{"compound": "cesium tellurium iodide", "space_group": "Fm-3m", "system": "+1% [111] uniaxial strain", "method": "MACE-MPA-0+D3(BJ) (machine-learned potential)", "cell volume per atom [Å³/atom]": 45.6}
{"compound": "Zn₄Mg₂SSe₅", "space_group": "P3m1", "system": "(0001) in-plane biaxial strain of +0.8%", "method": "LDA", "cell volume per atom [Å³/atom]": 23.1}
{"compound": "Ti₂PbSrO₆", "space_group": "P4/mmm", "system": "(001) in-plane biaxial strain of +0.75%", "method": "PET-MAD-S 1.6 (machine-learned potential)", "cell volume per atom [Å³/atom]": 12.1}
{"compound": "Pb₂SbVO₆", "space_group": "Amm2", "method": "PET-OMat-S (machine-learned potential)", "cell volume per atom [Å³/atom]": 19.1}
{"compound": "cubic trivanadium silicide", "system": "(001) in-plane biaxial strain of +1%", "method": "GGA-PBE", "cell volume per atom [Å³/atom]": 13.1, "measured": "unstrained V3Si (Pm-3n): volume 13.03 Å³/atom (diffraction)"}
{"compound": "SnMg₂S₃", "space_group": "Immm", "method": "MACE-MPA-0+D3(BJ) (machine-learned potential)", "cell volume per atom [Å³/atom]": 19.7}
{"compound": "GaIn₃N₄", "space_group": "Pm", "system": "(001) in-plane biaxial strain of +1%", "method": "GFN1-xTB (tight binding)", "cell volume per atom [Å³/atom]": 16.3}
{"compound": "Co₂PdPtSi₄", "space_group": "Pm", "system": "-3% [010] uniaxial strain", "method": "GGA-PBE", "cell volume per atom [Å³/atom]": 13.4}
{"compound": "FeNi₃", "space_group": "R-3m", "system": "(11-20) in-plane biaxial strain of +0.5%", "method": "PET-OMat-S (machine-learned potential)", "cell volume per atom [Å³/atom]": 11.0, "measured": "unstrained FeNi3 (Pm-3m): volume 11.14 Å³/atom (diffraction)"}
{"compound": "zinc-blende copper(I) bromide", "system": "+1.6% [110] uniaxial strain", "method": "LDA", "remark": "doubtful: the cell may not be fully relaxed", "cell volume per atom [Å³/atom]": 20.9, "measured": "unstrained CuBr (F-43m): volume 23.03 Å³/atom (diffraction)"}
{"compound": "Pt₇Co₆Fe", "space_group": "P4/mmm", "method": "MACE-MPA-0 (machine-learned potential)", "cell volume per atom [Å³/atom]": 13.6}
{"compound": "Ag₃ScC", "space_group": "Pm-3m", "method": "GGA-PBE", "cell volume per atom [Å³/atom]": 16.7}
{"compound": "Li₂SbNbO₆", "space_group": "R3", "method": "GGA-PBEsol", "cell volume per atom [Å³/atom]": 10.4}
{"compound": "Ni₂Pd₂GeSi₃", "space_group": "Pm", "method": "PET-OMat-S (machine-learned potential)", "cell volume per atom [Å³/atom]": 14.0}
{"compound": "SnFe₃", "space_group": "Fm-3m", "method": "LDA", "cell volume per atom [Å³/atom]": 12.4, "measured": "SnFe3 (P63/mmc): volume 13.98 Å³/atom (diffraction)"}
{"compound": "SnRbCsF₆", "space_group": "P3m1", "system": "(10-10) in-plane biaxial strain of +1%", "method": "PET-MAD-S 1.6 (machine-learned potential)", "cell volume per atom [Å³/atom]": 18.3}
{"compound": "Nb₂Ta₂AsP₃", "space_group": "Pmm2", "method": "GGA-PBEsol", "cell volume per atom [Å³/atom]": 15.9}
{"compound": "Al₁₂NbTaTi₂", "space_group": "Pmmm", "system": "+1% [100] uniaxial strain", "method": "SevenNet-l3i5 (machine-learned potential)", "cell volume per atom [Å³/atom]": 16.0}
{"compound": "HfBaO₂S", "space_group": "P4/mmm", "system": "external pressure of 3 GPa", "method": "GGA-PBEsol", "cell volume per atom [Å³/atom]": 17.5}
{"compound": "SnGeSi4P8", "space_group": "Pm", "method": "PET-MAD-S 1.6 (machine-learned potential)", "cell volume per atom [Å³/atom]": 22.2}
{"compound": "GeSb2Se4", "space_group": "I-4m2", "system": "at 0.5 GPa", "method": "PET-OMAD-S (machine-learned potential)", "cell volume per atom [Å³/atom]": 25.1}
{"compound": "SnPbO₂Se", "space_group": "I4mm", "method": "GGA-PBEsol", "cell volume per atom [Å³/atom]": 17.5}
{"compound": "In₃Ru", "space_group": "P4₂/mnm", "system": "-1.5% [001] uniaxial strain", "method": "GGA-PBEsol", "cell volume per atom [Å³/atom]": 21.9}
{"compound": "Pb6O", "space_group": "P-31c", "system": "-3% biaxial strain in the (0001) plane", "method": "MACE-MPA-0 (machine-learned potential)", "cell volume per atom [Å³/atom]": 27.2}
{"compound": "gallium phosphate", "space_group": "I-4", "method": "GGA-PBE", "cell volume per atom [Å³/atom]": 15.6, "measured": "GaPO4 (P3121): volume 12.74 Å³/atom (293 K, diffraction)"}
{"compound": "NiCoRuSi₆", "space_group": "Imm2", "method": "GGA-PBEsol", "cell volume per atom [Å³/atom]": 13.4}
{"compound": "Lu₂YScO₆", "space_group": "R32", "system": "external pressure of 12 GPa", "method": "MACE-MPA-0 (machine-learned potential)", "cell volume per atom [Å³/atom]": 12.7}
{"compound": "TiLi₈O₆", "space_group": "P6₃cm", "method": "rigid-ion Morse (force field)", "cell volume per atom [Å³/atom]": 9.8}
{"compound": "Ta₃WSi₄", "space_group": "Pmm2", "method": "PET-MAD-S 1.6 (machine-learned potential)", "remark": "doubtful: it relaxed to a cell whose proportions differ from the given one's by over 8%", "cell volume per atom [Å³/atom]": 15.3}
{"compound": "Zn₆S₅Se", "space_group": "P3m1", "method": "r²SCAN", "cell volume per atom [Å³/atom]": 20.1}
{"compound": "AlGaN₂", "space_group": "Cm", "method": "vdW-DF-cx", "cell volume per atom [Å³/atom]": 11.1}
{"compound": "CuCo", "space_group": "R-3m", "system": "external pressure of 12 GPa", "method": "PET-OMat-S (machine-learned potential)", "cell volume per atom [Å³/atom]": 10.6}